formula & space group & system & theory & remark & result & measured \\
\hline
tetragonal Ga$_{3}$AlN$_{4}$ & I-42m & neutral nitrogen monovacancy (V$_\text{N}$), 32-atom cell & HSE & - & theoretical largest energy gap near the Fermi level 2.105 eV; theoretical energy gap between occupied and unoccupied states 0.000 eV; net spin magnetization integrated over the cell 1 μB; highest spin magnetic moment among all atomic sites 0.115 μB & Al0.25Ga0.75N (alloy, amorphous): optical gap = 4.1 eV (film, from transmission cutoff near 300 nm, UV-visible transmission) \\
KAlSiO4 & I-4 & Pb substituting for Al, 1 in 4 & r²SCAN & - & theoretical largest energy gap near the Fermi level 3.366 eV; theoretical energy gap between occupied and unoccupied states 0.654 eV & - \\
wurtzite aluminum arsenide & - & neutral aluminum interstitial (Al$_\text{i}$), 48-atom cell & GGA-PBEsol & - & theoretical largest energy gap near the Fermi level 0.939 eV; theoretical energy gap between occupied and unoccupied states 0.000 eV & undoped AlAs (F-43m): band gap = 2.16 eV (298 K) \\
GaSF & - & tin substitutional on gallium (Sn$_\text{Ga}$) in a sheet, 1 in 12 & HSE & - & theoretical largest energy gap near the Fermi level 2.164 eV; theoretical energy gap between occupied and unoccupied states 1.343 eV; net spin magnetization integrated over the cell 1 μB; highest spin magnetic moment among all atomic sites 0.271 μB & - \\
6H-silicon carbide & P6$_{3}$mc & cadmium substitutional on silicon (Cd$_\text{Si}$) (site 3 of 3), 1 in 24 & HSE & doubtful & theoretical largest energy gap near the Fermi level 1.167 eV; net spin magnetization integrated over the cell 0.500 μB; highest spin magnetic moment among all atomic sites 0.087 μB & undoped SiC (6-layer polytype, P63mc): band gap = 3.02 eV (an indirect gap, less the exciton's binding energy, at 4.2 K, by photoluminescence) \\
chalcopyrite CuBS$_{2}$ & - & rhenium substitutional on copper (Re$_\text{Cu}$), 1 in 8 & r2SCAN+D3(BJ) & doubtful: the moment doesn't fit the electron count, so bands are partly filled on this k-mesh & theoretical largest energy gap near the Fermi level 0.326 eV; theoretical energy gap between occupied and unoccupied states 0.000 eV & undoped CuBS2 (I-42d): band gap = 3.61 eV (powder, UV-Vis diffuse reflectance) \\
trigonal NbGaF$_{6}$ & P312 & - & HISS & - & theoretical largest energy gap near the Fermi level 4.597 eV; theoretical energy gap between occupied and unoccupied states 4.597 eV & - \\
Rb4Sn2Te9I & Cm & close pair & HSE & - & theoretical largest energy gap near the Fermi level 1.057 eV; theoretical energy gap between occupied and unoccupied states 1.057 eV & - \\
orthorhombic CaSn$_{4}$Se$_{5}$ & Immm & - & HSE & - & theoretical largest energy gap near the Fermi level 0.336 eV; theoretical energy gap between occupied and unoccupied states 0.336 eV & - \\
monoclinic PbC$_{2}$N$_{2}$S$_{2}$ & C2/c & - & HISS & - & theoretical largest energy gap near the Fermi level 3.898 eV; theoretical energy gap between occupied and unoccupied states 3.898 eV & - \\
trigonal BaFeO$_{6}$I & P312 & - & HSE & not the ground state & theoretical largest energy gap near the Fermi level 2.994 eV; theoretical energy gap between occupied and unoccupied states 2.994 eV; highest spin magnetic moment among all atomic sites 4.174 μB & - \\
triclinic Pb$_{7}$Se$_{2}$Te$_{5}$ & P-1 & neutral interstitial lithium atom (Li$_\text{i}$), 28-atom cell & GGA-PBEsol & - & theoretical largest energy gap near the Fermi level 0.472 eV; theoretical energy gap between occupied and unoccupied states 0.000 eV & - \\
In2Ga5P2As5 & Cm & - & HSE & - & theoretical largest energy gap near the Fermi level 1.262 eV; theoretical energy gap between occupied and unoccupied states 1.262 eV & - \\
orthorhombic Zn$_{3}$WN$_{4}$ & Pmn2$_{1}$ & molybdenum substitutional on tungsten (Mo$_\text{W}$), 1 in 4 & HSE & - & theoretical largest energy gap near the Fermi level 3.682 eV; theoretical energy gap between occupied and unoccupied states 3.682 eV & undoped Zn3WN4 (Pmn21): band gap = 4.0 eV (powder, diffuse reflectance) \\
rhombohedral tellurium trioxide & R-3c & lutetium substitutional on tellurium (Lu$_\text{Te}$), 12.5% Lu & HSE & - & theoretical largest energy gap near the Fermi level 1.756 eV; theoretical energy gap between occupied and unoccupied states 0.142 eV; net spin magnetization integrated over the cell 3 μB; highest spin magnetic moment among all atomic sites 0.363 μB & undoped TeO3 (VF3-type rhombohedral (phase I, beta-TeO3), R-3c): band gap = 3.25 eV (powder) \\
zircon-type yttrium orthovanadate & - & scandium substitutional on yttrium (Sc$_\text{Y}$), 1 in 6 & mTASK & - & theoretical largest energy gap near the Fermi level 4.152 eV; theoretical energy gap between occupied and unoccupied states 4.152 eV & undoped YVO4 (I41/amd): band gap = 3.7 eV (phosphor host, Eu activated) \\